DFT results

| crystal | space group | case | theory | V/N [A^3/atom] | experiment |
|---|---|---|---|---|---|
| ordered Ba₀.₈Sr₀.₂Te | R3̄m, No. 166 | - | r2SCAN meta-GGA | 42.7 | - |
| Cd₃Sb₂S₄Te₂ | R3̄m, No. 166 | - | rVV10 | 25.5 | - |
| Cu3Au-type InPt₃ | - | - | DFT-LDA | 15.6 | volume 15.86 Å³/atom (diffraction) |
| Sn₂PbBeTe₄ | P2/m, No. 10 | - | DFT (PBEsol) | 28.6 | - |
| PdNb2S6 | C2/m | - | r²SCAN+rVV10 | 19.4 | - |
| Sn₂Na₅ | R3̄m, No. 166 | - | BEEF-vdW | 28.3 | - |
| SnS | Cmc2₁, No. 36 | under 2 GPa pressure | vdW-DF | 26.5 | SnS (Pnma) at ambient pressure: volume 24.54 Å³/atom (diffraction) |
| ThK₂I₆ | P3̄1m, No. 162 | - | PET-OMat-S+D3(BJ) (machine-learned potential) | 47.4 | - |